Calculated properties

SOGGA11 run on hexagonal chromium dinitride (space group P63/mmc, #194) (remark: without LO-TO splitting) finished: highest-frequency Γ mode without LO–TO splitting = 1215 cm-1
DFT (PBEsol) run on CaCl2-type ruthenia finished: E_form = -1.11 eV atom⁻¹ [experimental value: RuO2 (tetragonal, P42/mnm): formation enthalpy -305 kJ/mol (298 K)]
DFT (PBEsol) run on cubic zirconium nitride Zr4N (space group Pm-3m, #221) finished: bulk modulus K = 145 GPa
MACE-MPA-0 (machine-learned potential) run on monoclinic barium strontium platinum bromide BaSrPtBr (space group P21/m, #11), at the lattice parameters of BaSrPtI finished: wavenumber of the lowest-lying optical phonon at the Brillouin zone centre (negative if imaginary) = 22.04 cm-1
DFT (PBEsol) run on MgWRh2 (space group P4/mmm) finished: second-order elastic constant C13 = 127.4 GPa, second-order elastic constant C33 = 221.7 GPa, second-order elastic constant C44 = 124.9 GPa, Hill-averaged Poisson ratio = 0.260, polycrystalline longitudinal sound velocity = 5.189 km s⁻¹, transverse sound velocity v_t of the polycrystalline aggregate = 2.957 km s⁻¹
DFT (PBEsol) run on tetragonal Na2MoOBr5 (space group I4mm, #107) (remark: not the ground state) finished: average volume per atom = 30.6 Å3/atom
DFT (PBEsol) run on trigonal KNaAsH (space group P3m1, #156) finished: bulk modulus K = 18 GPa
DFT (PBEsol) run on Ge3SeTe2 (space group P3m1) finished: E_form = -0.14 eV atom⁻¹
r2SCAN meta-GGA run on monoclinic CaCd2C3N6 (space group C2/m, #12) (remark: doubtful: two programs disagree under PBEsol) finished: electron effective mass = 0.69 m0
r2SCAN meta-GGA run on rhombohedral BaRh2Sn intermetallic (space group R-3m, #166), [0001] axis strained uniaxially by +1.5% finished: wavenumber of the lowest-lying optical phonon at the Brillouin zone centre (negative if imaginary) = 53.19 cm-1
r2SCAN+SOC run on zinc-blende gallium monoarsenide, +4.5% shear, axes [001] and [110] finished: total energy per atom referenced to zero strain = 8.664 meV atom⁻¹, shear stress σ_s = 2.710 GPa
HSE06 hybrid DFT run on wolframite-type nickel(II) molybdate (space group P2/c, #13), ε = +2.4% along [100], all other strain components zero (remark: not the ground state) finished: computed energy gap = 3.23 eV [experimental value: unstrained NiMoO4 (P2/c): band gap 1.7 eV (polycrystal, 295 K, optical reflectance edge)]
PET-OMat-S+D3(BJ) (machine-learned potential) run on cubic gallium orthovanadate (space group F-43m, #216), at the lattice parameters of AlVO4 finished: wavenumber of the lowest-lying optical phonon at the Brillouin zone centre (negative if imaginary) = -150.3 cm-1
r2SCAN+D3(BJ) run on rhombohedral calcium phosphide Ca2P (space group R-3m, #166) finished: average volume per atom = 34.2 Å3/atom
TM run on tetragonal Sr2AuAg intermetallic (space group P4/mmm, #123) finished: E_form = -0.34 eV atom⁻¹
MACE-MPA-0+D3(BJ) (machine-learned potential) run on monoclinic ditin trioxide (space group C2/m, #12), (001) plane strained biaxially by -2% (remark: without LO-TO splitting) finished: highest-frequency Γ mode without LO–TO splitting = 572 cm-1
DFT (PBEsol) run on monoclinic Tl3TeBr (space group C2/m, #12), +3% (100) biaxial strain, out-of-plane dimension fixed (remark: without LO-TO splitting) finished: highest-frequency Γ mode without LO–TO splitting = 98 cm-1
PET-MAD-S 1.6 (machine-learned potential) run on orthorhombic Ca2Ga2In intermetallic (space group Immm, #71) finished: average volume per atom = 25.0 Å3/atom
DFT (PBEsol) run on CuNbO3 (space group C2/m), +2% biaxial strain in the (001) plane finished: computed energy gap = 1.00 eV [experimental value: unstrained CuNbO3 (monoclinic, C2/m): band gap 2.0 eV]
r2SCAN meta-GGA run on rhombohedral ordered PbS0.2Te0.8 (space group R-3m, #166) finished: reciprocal of the direction-averaged inverse hole effective mass = 0.141 m0
SCAN run on rhombohedral CdAlAsSe (space group R3m, #160) finished: average volume per atom = 25.3 Å3/atom
r2SCAN meta-GGA run on hexagonal magnesium molybdenum nitride MgMoN2 (space group P63/mmc, #194) finished: average volume per atom = 9.6 Å3/atom [experimental value: volume 9.68 Å³/atom (298 K, diffraction)]
MS-PBEl run on monoclinic chromium aluminum gallium carbide Cr6Al2GaC3 (space group C2/m, #12) finished: computed energy gap = 0.00 eV
HSE06 hybrid DFT run on orthorhombic HgZn4Se4Te (space group Imm2, #44) finished: a-axis length = 4.157 Å, lattice parameter b = 4.157 Å, c-axis lattice parameter = 29.49 Å, ρ_calc = 5.903 g/cm3, average nearest-neighbor distance = 2.519 Å